DFT results

PET-MAD-S 1.6+D3(BJ) (machine-learned potential) predicts that Ca5Ga2N4 in Cmce, orthorhombic has a V/N of 17.3 A^3/atom.
HSEsol gives Sc4Au3Sn in R-3m, rhombohedral a N(E) within ~0.4 eV of E_F of 0.444 states/eV per atom.
SevenNet-0 (machine-learned potential) predicts that Li3NbO4 (lithium orthoniobate) in Pmn21, orthorhombic has a lowest Γ-point phonon frequency excluding acoustic modes (imaginary reported as negative) of 112.2 1/cm.
v2-sregTM predicts that the (100) surface of V5Sn in Cmmm (6.5 Å film) has a N(E) within ~0.2 eV of E_F of 1.285 states/eV per atom.
HSE12s predicts that CrMnSb2O8(010) surface in Cmmm, orthorhombic (slab thickness = 9.9 Å) (remark: not the ground state; doubtful: it includes the strain energy of another functional's geometry) has a surface energy of 0.60 J m-2.
DFT (PBEsol) gives MnFe2Ni4Ga in Amm2, orthorhombic (remark: doubtful: the cell and its end members may not have kept one structure) an enthalpy of mixing ΔH_mix from the P-6m2 end members MnFe6Ga and MnNi6Ga of 50.69 meV atom⁻¹.
optPBE-vdW predicts that a neutral Mg-on-Ga antisite (8-fold site) in MgRu4FeGa2 in P4/mmm (32-atom cell, from the pure elements) (remark: not the ground state; doubtful: it includes the strain energy of another functional's geometry) has a defect formation enthalpy ΔH_f of 1.13 eV.
hybrid DFT (HSE06) predicts that Ga5P4Sb(100) surface in I-4, tetragonal (slab thickness = 8.8 Å) has a computed minimum vertical band gap of 1.716 eV.
PET-OMat-S+D3(BJ) (machine-learned potential) predicts that the neutral Va_I defect (site 1 of 2) in AgI (silver(I) iodide) in P63mc, hexagonal (I-rich limit, 32-atom supercell) has a defect formation enthalpy ΔH_f of 2.81 eV.
DFT (PBEsol) predicts that the (001) surface of MgSnSi2O6 in C2/c (10.3 Å film) has an E_vac − E_VBM of 5.89 eV.
PET-OMat-S (machine-learned potential) gives YZn2Sn2 in Cmcm, orthorhombic an E_f of -0.38 eV/atom.
DFT (PBEsol) gives the neutral Va_V defect (site 4 of 5) in V12Ga3Sn in Pmmm, orthorhombic (supercell size: 32 atoms) a N(E) within ~0.4 eV of E_F of 1.317 states/eV per atom.
hybrid DFT (HSE06) predicts that HgSnS(010) surface in P21/m, monoclinic (slab thickness = 6.0 Å) (remark: doubtful) has an E_vac − E_VBM of 5.09 eV.
DFT (PBEsol) predicts that zinc-blende cadmium selenide has a conduction-band effective mass of 0.05 m0. As measured, CdSe (F-43m) has an electron mass of 0.119 m_e (film, doped, 10.5 nm, 4.2 K, cyclotron resonance).
vdW-DF-cx predicts that TiMo2Al(110) surface in F-43m, cubic (slab thickness = 11.0 Å) has a N(E) within ~0.2 eV of E_F of 0.743 states/eV per atom.
hybrid DFT (HSE06) gives Co2AlSi2 in P-3m1, trigonal a N(E) within ~0.4 eV of E_F of 0.229 states/eV per atom.
r²SCAN+D3(BJ)-ATM predicts that the neutral As_i defect in Ga7P3As3Sb in Cm, monoclinic (42 atoms per supercell, pure elements as reference) has a defect formation enthalpy ΔH_f of 3.30 eV.
HSE03 predicts that LaRu2B2(010) surface in Fddd, orthorhombic (slab thickness = 6.8 Å) has a work function φ of 3.93 eV.
hybrid DFT (HSE06) gives Ag4Zn2SnSiO8 in P1, triclinic an enthalpy of mixing ΔH_mix from the Pc end members Ag2ZnSiO4 and Ag2ZnSnO4 of 7.935 meV atom⁻¹.
HISS gives HfTaSb2 in P21, monoclinic a N(E) within ~0.4 eV of E_F of 0.355 states/eV per atom and an enthalpy of mixing ΔH_mix from the P213 end members HfSb and TaSb of -7.427 meV atom⁻¹.
PET-MAD-S 1.6 (machine-learned potential) predicts that the neutral Va_Al defect (site 4 of 4) in LaSc3Al8 in Cm, monoclinic (36 atoms per supercell, pure elements as reference) has a defect formation enthalpy ΔH_f of 1.73 eV.
HSE06+D3(BJ) predicts that a 2D form of Sn4PtS10 in C2/m, monoclinic (layer count 2) has a conduction band minimum below the vacuum level of 4.62 eV.
hybrid DFT (HSE06) gives the (010) surface of Ga6P2As3Sb in Cm (17.9 Å film) a surface energy of 0.60 J m-2.
r²SCAN+SOC gives the neutral Va_Nb defect (next to 4 Nb and 4 Ti) in TiNb3 in Fm-3m, cubic (supercell size: 32 atoms) a N(E) within ~0.4 eV of E_F of 1.470 states/eV per atom.